* WV (space group Imma, #74): r2SCAN cell volume per atom 14.6 Å³/atom
* ZnCu₅Sc₆ (space group Cmmm, #65): PET-MAD-S 1.6 (machine-learned potential) cell volume per atom 17.3 Å³/atom
* NbAgO₃ (space group Pm3̄m, #221): r²SCAN+rVV10 cell volume per atom 12.3 Å³/atom [measured: NbAgO3 (Pbcm): volume = 12.15 Å³/atom (292 K, diffraction)]
* InLuO₃ (space group Pnma, #62): r2SCAN cell volume per atom 12.6 Å³/atom
* CoLa₂Ba (space group P3̄m1, #164): MACE-MPA-0 (machine-learned potential) cell volume per atom 36.8 Å³/atom
* CdHg4S2Se3 (space group Imm2): PET-OMAD-S+D3(BJ) (machine-learned potential) cell volume per atom 26.4 Å³/atom
* Zn₄Pt₅Sc (space group P4/mmm, #123): r2SCAN cell volume per atom 14.7 Å³/atom
* Al₂GaHf (space group Fmmm, #69): PBEsol cell volume per atom 17.0 Å³/atom
* BiGaCdTe (space group Cm, #8): PBEsol cell volume per atom 32.9 Å³/atom
* GaNi₂La₂ (space group P4/mbm, #127): PBEsol cell volume per atom 20.2 Å³/atom
* Fr2AsOF5 (space group I4mm): r2SCAN cell volume per atom 21.8 Å³/atom
* CuLiNaAs (space group Ama2, #40): PBEsol cell volume per atom 18.3 Å³/atom